{"compound": "tetragonal ZrSi5N8", "space_group": "I-4, no. 82", "method": "PET-OMat-S (machine-learned potential)", "volume [A^3/atom]": 10.7}
{"compound": "tetragonal Ti4Co5Ni", "space_group": "P4/mmm, no. 123", "method": "PET-OMat-S (machine-learned potential)", "volume [A^3/atom]": 12.7}
{"compound": "orthorhombic Rb2Pt3S4", "space_group": "Fmmm, no. 69", "method": "r²SCAN", "volume [A^3/atom]": 25.4, "measured": "volume 25.59 Å³/atom (diffraction)"}
{"compound": "Janus SnSSe", "space_group": "P3m1", "system": "at 4 GPa", "method": "MACE-MPA-0+D3(BJ) (machine-learned potential)", "volume [A^3/atom]": 21.6}
{"compound": "orthorhombic Fe3NiB2", "space_group": "Cmcm, no. 63", "system": "-2% biaxial strain parallel to (001)", "method": "GGA-PBEsol", "volume [A^3/atom]": 8.4}
{"compound": "rhombohedral SrFe2ZrO6", "space_group": "R32, no. 155", "method": "GGA-PBE", "volume [A^3/atom]": 11.8}
{"compound": "orthorhombic SnWO5", "space_group": "Pmc21, no. 26", "system": "+1% biaxial strain parallel to (100)", "method": "PET-OMat-S (machine-learned potential)", "volume [A^3/atom]": 18.0}
{"compound": "rhombohedral Ti2Mo2C3", "space_group": "R3m, no. 160", "system": "+1% biaxial strain parallel to (0001)", "method": "PET-OMat-S (machine-learned potential)", "volume [A^3/atom]": 11.6}
{"compound": "D0a Cu3Al", "system": "+0.5% biaxial strain parallel to (010)", "method": "GGA-PBE", "volume [A^3/atom]": 12.6}
{"compound": "cubic Si5C3", "space_group": "P-43m, no. 215", "method": "PET-OMat-S (machine-learned potential)", "volume [A^3/atom]": 12.7}
{"compound": "MgPbO2", "space_group": "P4/nmm", "system": "+0.8% uniaxial strain along [001]", "method": "GGA-PBEsol", "volume [A^3/atom]": 18.1}
{"compound": "rhombohedral AlYLu2O6", "space_group": "R32, no. 155", "method": "GGA-PBEsol", "volume [A^3/atom]": 13.0}